First-principles data

An arsenic-for-tellurium substitution in hexagonal ZnTe (P6422) (16.7% As) was studied in r2SCAN, where its lattice constant a equals 4.238 Å, its lattice constant c equals 9.502 Å, its mean distance from the doped site to its 4 nearest neighbours equals 2.481 Å and its change in volume per atom equals -4.050 %. A (110) slab of tetragonal Na4H3F (P4/mmm) (9.6 Å film) was studied in HSE06@PBE, where its calculated smallest direct gap equals 4.357 eV. A (100) slab of tetragonal AlTi (P4/nmm) (9.8 Å film) was studied in LDA, where its work function equals 3.70 eV. Within PBE, the (110) surface of TiVGe2Si2 (F222) (8.4 Å film) is found to have a surface energy of 1.91 J/m2. Within LDA, ScZnAlO4 (R3m) is found to have a lowest optical phonon at the zone centre (negative if imaginary) of 110.1 cm⁻¹. Within SevenNet-l3i5 (machine-learned potential), a neutral yttrium-on-tantalum antisite (site 2 of 2) in monoclinic Ta2YLaO8 (C2) (24-atom cell, from the pure elements) is found to have a formation energy of 4.16 eV. A nanosheet of trigonal SnSSe (P3m1) (1 layer) was studied in RPBE+D3, where its calculated band gap equals 1.04 eV. In experiments on SnSSe (alloy, P-3m1), the band gap is 1.59 eV (nanostructure, diffuse reflectance). A (10-10) slab of hexagonal HfN (P63/mmc) (8.2 Å film) was studied in PBE, where its mean distance to the nearest neighbour equals 2.222 Å, its distance between the film's outermost nuclei equals 6.849 Å and its shortest distance between two atoms equals 2.186 Å. Within rev-vdW-DF2, LiSb (P4/mmm) (remark: doubtful) is found to have a density of states within about 0.4 eV of the Fermi level of 0.363 states/eV per atom. A neutral silver-on-zinc antisite in orthorhombic ZnCuAgPt (Pmm2) (32-atom cell) was studied in optB86b-vdW, where its density of states within about 0.4 eV of the Fermi level equals 0.318 states/eV per atom. Within PET-OMat-S+D3(BJ) (machine-learned potential), a nanosheet of monoclinic ZrHf2S6 (C2/m) (2 layers) is found to have a cleavage energy of 0.43 J/m2. Within optB88-vdW, a (111) slab of L12 AlNi3 (4.1 Å film) is found to have a work function of 4.77 eV. Within r2SCAN, a (110) slab of sinoite (Si2N2O) (18.9 Å film) is found to have an electron affinity of 2.60 eV. Within r2SCAN+D3(BJ), trigonal HfSeTe (P3m1) is found to have a volume of 27.9 Å³/atom. Pb2ZrNbO6 (P4/m) was studied in PBEsol, where its formation energy equals -2.28 eV/atom. A vanadium-for-titanium substitution (site 1 of 2) in orthorhombic ordered Hf0.25Zr0.25Ti0.5O2 (Cmm2) (25% V) was studied in B3LYP+D3(BJ)-ATM (remark: doubtful), where its calculated widest gap near the Fermi level equals 2.955 eV. Within PBEsol, triclinic ordered Hf0.25Zr0.75O2 (P1) is found to have a density of 7.188 g/cm³, a mean distance to the nearest neighbour of 2.064 Å, a lattice constant a of 5.042 Å, a lattice constant b of 5.064 Å, a lattice constant c of 5.250 Å and a mean distance from Zr to its 7 nearest neighbours of 2.155 Å. Within PBEsol, a (110) slab of zinc-blende CdSe (F-43m) (10.8 Å film) is found to have a mean distance to the nearest neighbour of 2.600 Å, a distance between the film's outermost nuclei of 8.993 Å and a shortest distance between two atoms of 2.575 Å. rhombohedral Cr7W6 (R-3m) was studied in PBE, where its lowest optical phonon at the zone centre (negative if imaginary) equals 76.06 cm⁻¹. A (110) slab of β-CoGa (4.1 Å film) was studied in PBEsol (remark: doubtful), where its density of states within about 0.2 eV of the Fermi level equals 1.655 states/eV per atom. A tin-for-aluminum substitution (next to 6 Al and 6 Mn) in hexagonal AlMnVC (P-6m2) (25% Sn) was studied in PBE, where its density of states within about 0.4 eV of the Fermi level equals 0.775 states/eV per atom, its spin polarisation near the Fermi level equals 4.22 %, its net spin moment of the cell equals 5.888 μB and its largest spin moment on one atom equals 1.502 μB. A nanosheet of monoclinic SnTiS4 (P2/m) (2 layers) was studied in PBE+D3(BJ), where its cleavage energy equals 0.42 J/m2. trigonal Zn3CdMg2Se6 (P31m) was studied in LDA, where its mean electronic relative permittivity equals 6.508. Within BLYP, a nanosheet of monoclinic ordered HfSe0.75S1.25 (Cm) (2 layers) (remark: doubtful) is found to have an ionization potential of 5.62 eV.